DFT (r2SCAN) run on Ag2S (space group Cmcm, orthorhombic), started as P21/c finished: density ρ = 6.711 g/cm^3, nearest-neighbor distance averaged over all atoms = 2.443 angstrom, a-axis length = 4.744 angstrom, cell parameter along the b axis = 6.991 angstrom, c = 7.396 angstrom, shortest interatomic distance involving Ag = 2.414 angstrom; vs measured: Ag2S (acanthite, P21/c): density 7.2 g/cm³ (printed as specific gravity)
DFT-PBE run on ZnCdS2 (space group F-43m, cubic) finished: density ρ = 4.354 g/cm^3, nearest-neighbor distance averaged over all atoms = 2.426 angstrom, a-axis length = 11.39 angstrom
DFT (LDA) run on Cr2RbO6 (space group Fd-3m, cubic) finished: density ρ = 4.294 g/cm^3, nearest-neighbor distance averaged over all atoms = 1.929 angstrom, a-axis length = 9.594 angstrom, mean Cr-site bond distance (CN = 6) = 1.794 angstrom
DFT-PBEsol run on HfRu3Nb2N6 (space group P3m1) finished: density ρ = 10.14 g/cm^3, nearest-neighbor distance averaged over all atoms = 2.103 angstrom, a-axis length = 3.165 angstrom, c = 14.18 angstrom, mean Ru-site bond distance (CN = 6) = 2.156 angstrom
DFT-PBE run on WSO6 (space group P4mm, tetragonal) finished: density ρ = 5.020 g/cm^3, nearest-neighbor distance averaged over all atoms = 1.609 angstrom, a-axis length = 4.864 angstrom, mean S-site bond distance (CN = 5) = 1.598 angstrom
DFT-PBE run on cubic SrZrO3 (space group Pm-3m) finished: density ρ = 5.176 g/cm^3, a-axis length = 4.175 angstrom; vs measured: density 5.48 g/cm³ (cubic, theoretical density), a = 4.154 Å (cubic perovskite, high-temperature phase, stable above 1360 K)
DFT-PBEsol run on InSc3N4 (space group Pm-3m, cubic) finished: density ρ = 5.511 g/cm^3, nearest-neighbor distance averaged over all atoms = 2.258 angstrom, a-axis length = 4.516 angstrom, mean Sc-site bond distance (CN = 6) = 2.258 angstrom
rev-vdW-DF2 run on CdCl2-type NiCl2 (space group R-3m, rhombohedral) finished: density ρ = 3.695 g/cm^3, nearest-neighbor distance averaged over all atoms = 2.384 angstrom, a-axis length = 3.449 angstrom, c = 16.96 angstrom, mean Cl-site bond distance (CN = 3) = 2.384 angstrom; vs measured: density 3.55 g/cm³ (hexagonal, 298 K), a = 3.465, c = 17.304 Å (single crystal, single-crystal X-ray diffraction)
DFT (r2SCAN) run on CSi2 (space group Imm2) finished: density ρ = 2.926 g/cm^3, nearest-neighbor distance averaged over all atoms = 1.978 angstrom, a-axis length = 3.209 angstrom, cell parameter along the b axis = 10.08 angstrom, c = 4.783 angstrom, mean C-site bond distance (CN = 4) = 1.929 angstrom
DFT-PBEsol run on BiAlSr2O6 (space group P4/mmm, tetragonal) finished: density ρ = 6.518 g/cm^3, nearest-neighbor distance averaged over all atoms = 2.106 angstrom, a-axis length = 4.029 angstrom, c = 7.961 angstrom, mean Bi-site bond distance (CN = 6) = 2.033 angstrom
DFT (LDA) run on BiSb (space group F-43m) finished: density ρ = 6.457 g/cm^3, nearest-neighbor distance averaged over all atoms = 3.023 angstrom, a-axis length = 6.981 angstrom, shortest interatomic distance involving Bi = 3.023 angstrom; vs measured: BiSb (R-3m): density 8.392 g/cm³ (284.15 K, specific gravity of Bi-Sb alloy)
DFT-PBE run on SnMg2O4 (space group Pbam, orthorhombic) finished: density ρ = 4.768 g/cm^3, nearest-neighbor distance averaged over all atoms = 2.052 angstrom, a-axis length = 5.214 angstrom, cell parameter along the b axis = 9.939 angstrom, c = 3.109 angstrom, shortest interatomic distance involving Sn = 2.089 angstrom; vs measured: SnMg2O4 (Fd-3m): density 4.74 g/cm³